DFT results

Ta$_{3}$O$_{8}$ in Pmma, No. 51 | SevenNet-l3i5 (machine-learned potential) | mean atomic volume: 14 Å³ per atom; vs lab value: volume 13.02 Å³/atom (diffraction)
Ga$_{4}$NP$_{2}$Sb in Pmm2, No. 25 | PET-MAD-S 1.6 (machine-learned potential) | mean atomic volume: 19 Å³ per atom
ordered Rb$_{0.5}$Na$_{0.5}$CuH$_{2}$ in F-43m, No. 216 | r2SCAN meta-GGA | mean atomic volume: 13 Å³ per atom
In$_{3}$PAs$_{2}$ in Cm, No. 8 | HSE06 hybrid DFT | mean atomic volume: 28 Å³ per atom
Rb2SCl4Br2 in I4/mmm | r2SCAN meta-GGA | mean atomic volume: 29 Å³ per atom
Ta$_{10}$Nb$_{3}$ in P-1, No. 2 | PET-MAD-S 1.6 (machine-learned potential) | mean atomic volume: 18 Å³ per atom
GaAlP2 in P3m1 | MS2 | mean atomic volume: 21 Å³ per atom
ordered ZnS$_{0.5}$Se$_{0.25}$Te$_{0.25}$ in P3m1, No. 156 | DFT-LDA | mean atomic volume: 21 Å³ per atom